Simulation summary

Q: What does AM05 give for Cs4RbAuO2S (P4/mmm)?
A: The ΔEf is -1.1 eV per atom.

Q: What does r2SCAN meta-GGA give for CrMo5 (C2/m) (uniaxial [010] strain of +0.5%)?
A: The average volume per atom is 15 A^3/atom.

Q: What does PET-OMAD-S (machine-learned potential) give for V3C (Pmmn)?
A: The elastic Debye temperature θD is 611.5 K.

Q: What does DFT-LDA give for VPtHfS6 (P312)?
A: The net magnetization is 0.1 μ_B/atom.

Task: estimate the GGA-PBEsol result for Zr2Pr2O5S2 (I4/mmm) (+1.5% equibiaxial strain in (001)).
Answer: net magnetization 0.4 μ_B/atom

Q: What does GLLB-SC give for Mg4KPAs2 (P4/mmm) (at p = 4 GPa)?
A: The calculated direct gap Eg,dir is 2.094 eV.

Q: What does PET-OMat-S (machine-learned potential) give for Ga2Au2Co (P3m1) (remark: without LO-TO splitting)?
A: The ω_max(Γ) is 218 cm⁻¹.

Task: estimate the r2SCAN meta-GGA result for MgCu2O3 (Pmmn) (-0.5% uniaxial strain along [100]).
Answer: maximum first-shell bond length around copper 2.011 Å and average transverse strain 0.180 %

Task: estimate the SevenNet-0 (machine-learned potential) result for La6GeBi2 (Amm2) (remark: doubtful; without LO-TO splitting).
Answer: ω_max(Γ) 144 cm⁻¹

Task: estimate the GGA-PBEsol result for thortveitite-type indium disilicate (-4.5% equibiaxial strain in (010)).
Answer: average volume per atom 12 A^3/atom
As measured, unstrained In2Si2O7 (C2/m) has a volume of 11.89 Å³/atom (300 K, diffraction).

Task: estimate the GGA-PBEsol result for calcium carbide (P-1).
Answer: static εr 10

Task: estimate the r2SCAN meta-GGA result for indium fluoride (R-3c) (-3% equibiaxial strain in (0001)) (remark: doubtful).
Answer: directional harmonic mean hole mass ⟨1/mh*⟩⁻¹ 3.255 m_0

Task: estimate the r2SCAN meta-GGA result for Sc3TaCo4 (P4/mmm) (-2% biaxial strain in the (001) plane).
Answer: lattice parameter a 3.012 Å, unit cell dimension c 12.89 Å, crystal density 7.831 g cm⁻³, nearest-neighbor distance averaged over all atoms 2.614 Å, shortest center-to-vertex distance in the Ta coordination polyhedron 2.548 Å and maximum first-shell bond length around tantalum 2.548 Å

Q: What does GAM give for Cu3Au-type Mn3Ge (-0.8% equibiaxial strain in (111))?
A: The average volume per atom is 15 A^3/atom.

Task: estimate the DFT-LDA result for trizinc diantimonide (C2/m) (-2.4% equibiaxial strain in (010)).
Answer: average volume per atom 23 A^3/atom

Task: estimate the DFT-LDA result for PbSiP2 (I-42d) (same cell size and shape as CdSiP2).
Answer: density of states N(E) averaged over approximately EF ± 0.2 eV 0.277 states/eV per atom

Q: What does HSE06 hybrid DFT give for Pd5Ge (Cmme)?
A: The density of states N(E) averaged over approximately EF ± 0.4 eV is 0.450 states/eV per atom.

Task: estimate the HSE06 hybrid DFT result for hexagonal zirconium monoxide (P-62m) (at p = 20 GPa).
Answer: density of states N(E) averaged over approximately EF ± 0.2 eV 0.012 states/eV per atom

Q: What does MACE-MPA-0 (machine-learned potential) give for Ba3P2O2Te6 (P-3m1) (remark: without LO-TO splitting)?
A: The ω_max(Γ) is 992 cm⁻¹.

Task: estimate the LAK result for CuAu2 (Fmmm) (I4mm atomic arrangement).
Answer: density of states N(E) averaged over approximately EF ± 0.4 eV 0.267 states/eV per atom

Task: estimate the MACE-MPA-0 (machine-learned potential) result for ZnIrMg2O6 (R3) (+3% shear deformation between [11-20] and [0001]).
Answer: total energy per atom referenced to zero strain 0.930 meV atom⁻¹ and tangential stress 0.907 GPa

Q: What does r2SCAN meta-GGA give for W2P3 (C2/m)?
A: The ΔEf is -0.4 eV per atom.

Q: What does r2SCAN meta-GGA give for ordered La2Y2Sn0.5Ge1.5C (Amm2)?
A: The density of states N(E) averaged over approximately EF ± 0.4 eV is 0.224 states/eV per atom.

Task: estimate the GGA-PBEsol result for TaAgCu (P4/nmm) (-0.5% uniaxial strain along [100]).
Answer: density of states N(E) averaged over approximately EF ± 0.2 eV 0.417 states/eV per atom, total energy per atom referenced to zero strain 0.218 meV atom⁻¹ and uniaxial stress (+ tensile, − compressive) -0.949 GPa